compound	space group	system	method	remark	result	measured
CsI	Fm-3m, #225	(001) in-plane biaxial strain of -3%	HSE06@PBE	-	calculated smallest direct gap 5.019 eV	unstrained CsI (Pm-3m): band gap = 6.2 eV
Pt2CuAl6	I4/mmm	-0.75% biaxial strain in the (001) plane	DFT-PBE	-	lowest optical phonon at the zone centre (negative if imaginary) 86.91 cm⁻¹	-
CsCl-type YZn	-	-	DFT-r2SCAN	-	bulk modulus 66 GPa	bulk modulus = 64.2 GPa (single crystal, from single-crystal elastic constants)
As2Ga5P2Sb	I-4m2, #119	in the In5P2As2Sb lattice	HSE06+D3(BJ)	-	calculated band gap 0.00 eV	-
CoGe4NiPd2	Pm, #6	(001) in-plane biaxial strain of -1%	MACE-MPA-0 (machine-learned potential)	-	volume 14.8 Å³/atom	-
Ga2Se4Zn	Aem2, #39	-	DFT-PBEsol	-	density 5.226 g/cm³; mean distance to the nearest neighbour 2.417 Å; lattice constant a 7.792 Å; lattice constant b 7.789 Å; lattice constant c 10.90 Å	Ga2Se4Zn (phase not stated): density = 5.21 g/cm³ (defect chalcopyrite structure uncertain)
N8O6ScSi6Y3	Cm, #8	under uniaxial strain of -1% in the [100] direction	DFT-PBEsol	-	volume 11.4 Å³/atom	-
ordered Si0.5Ge0.2Sn0.3	R3m, #160	(0001) in-plane biaxial strain of -3%	PET-OMAD-S (machine-learned potential)	-	energy relative to the unstrained cell 15.07 meV/atom; mean in-plane stress, positive in tension -3.256 GPa	-
Cr2I2OTe	Pmm2, #25	-	DFT-PBEsol	-	net magnetic moment 1.02 μB/atom	-
TaMoTe4	P-6m2	-2.4% biaxial strain in the (0001) plane	r2SCAN+rVV10	-	density of states within about 0.2 eV of the Fermi level 0.561 states/eV per atom	-
orthorhombic tridymite (O2Si)	C2221, #20	(001) in-plane biaxial strain of -2%	PET-MAD-S 1.6 (machine-learned potential)	-	energy relative to the unstrained cell 3.245 meV/atom; mean in-plane stress, positive in tension -1.583 GPa	-
O7Sc2SiTi	Cm, #8	(001) in-plane biaxial strain of -1.2%	DFT-PBE	-	volume 12.5 Å³/atom	-
GaSc3SeTe5	-	2D slab	DFT-r2SCAN	-	calculated band gap 0.00 eV	-
CGe3Si3Sn	Pmm2, #25	-	DFT-r2SCAN	-	density of states within about 0.2 eV of the Fermi level 0.102 states/eV per atom	-
Se3TaTeW	P3m1, #156	-	PBE+D3(BJ)	-	lattice constant a 3.395 Å; lattice constant c 12.98 Å; density 9.348 g/cm³; mean distance to the nearest neighbour 2.597 Å; shortest distance from Se to its first shell of neighbours 2.556 Å; longest distance from Se to its first shell of neighbours 2.569 Å	-
Cu3Ir	Fm-3m, #225	-	PET-OMat-S (machine-learned potential)	-	lowest optical phonon at the zone centre (negative if imaginary) 141.6 cm⁻¹	-
BaP2Ru2	I4/mmm, #139	-	MACE-MPA-0 (machine-learned potential)	-	formation energy -0.95 eV/atom	-
PtRuW6	P4/mmm, #123	-	MACE-MPA-0 (machine-learned potential)	-	shear modulus (Hill average) 39.54 GPa; Young's modulus (Hill average) 113.1 GPa; elastic constant C11 304.5 GPa; elastic constant C12 251.2 GPa; elastic constant C13 258.4 GPa; elastic constant C33 304.6 GPa	-
fluorite CaF2	-	(001) in-plane biaxial strain of -1%	HSE06@PBE	-	calculated smallest direct gap 9.530 eV	unstrained CaF2 (Fm-3m): smallest direct gap = 12.1 eV (far-UV reflectance)
MoSe2	-	2D slab	PW91	-	hole mass (harmonic mean over directions) 0.616 m_e	-
Ba4HfO12SnZr2	P4/mmm, #123	-	DFT-PBEsol	-	density 7.006 g/cm³; mean distance to the nearest neighbour 2.249 Å; lattice constant a 5.894 Å; lattice constant c 8.329 Å; mean distance from the Zr site to its 6 nearest neighbours 2.088 Å	-
GeSb2STe3	-	sheet, +1.5% uniaxial strain in its plane, at right angles to a shortest lattice vector	DFT-r2SCAN	-	energy relative to the unstrained cell 0.751 meV/atom; uniaxial stress, positive in tension 0.811 N/m	-
Mg3P2	Pn-3m, #224	biaxially strained by +1.5% in the (111) plane, cell otherwise fixed	DFT-PBEsol	-	calculated smallest direct gap 1.023 eV	unstrained Mg3P2 (Ia-3): band gap = 1.6 eV (approximate value)
InTaO4	Cmc21	on the lattice of TlTaO4	HSE06@PBE	-	calculated smallest direct gap 3.166 eV	-
LaYBr3Cl3	P-6	+2.25% biaxial strain in the (0001) plane	HSE06@PBE	-	calculated smallest direct gap 5.531 eV	-
ordered Si0.5Ge0.5	Imm2, #44	(001) in-plane biaxial strain of -1%	GFN1-xTB (tight binding)	without LO-TO splitting	highest zone-center phonon frequency 447 cm-1	Si0.5Ge0.5 (diamond-type random alloy, Fd-3m): highest zone-centre phonon = 490 cm⁻¹ (film, 300 K, Raman scattering)
ordered AlP0.25As0.75	Amm2, #38	+3.6% [001]/[010] shear strain	r2SCAN+rVV10	-	energy relative to the unstrained cell 5.375 meV/atom; shear stress 2.163 GPa	-
2H-SiC	P63mc	+1% biaxial strain in the (0001) plane	DFT-PBE	-	calculated smallest direct gap 3.823 eV	unstrained SiC (3C, F-43m): smallest direct gap = 6.0 eV (298 K)
O3SrTi	P63/mmc, #194	(0001) in-plane biaxial strain of +3.6%	DFT-PBE	-	lattice constant a 5.829 Å; lattice constant c 13.60 Å; density 4.569 g/cm³; mean distance to the nearest neighbour 2.125 Å; shortest distance from Sr to its first shell of neighbours 2.675 Å; longest distance from Sr to its first shell of neighbours 2.935 Å	unstrained O3SrTi (cubic, Pm-3m): density = 5.11 g/cm³
ordered W0.5Mo0.5Se2	Pmmn, #59	under uniaxial strain of +1% in the [010] direction	GFN1-xTB (tight binding)	-	lowest optical phonon at the zone centre (negative if imaginary) 19.02 cm⁻¹	-
MoS8VW2	Pmm2, #25	(010) in-plane biaxial strain of -1%	PBE+D3(BJ)	-	volume 16.8 Å³/atom	-
Lu2ScAlO6	I4/m	-	DFT-PBEsol	doubtful	hole mass (harmonic mean over directions) 1.343 m_e	-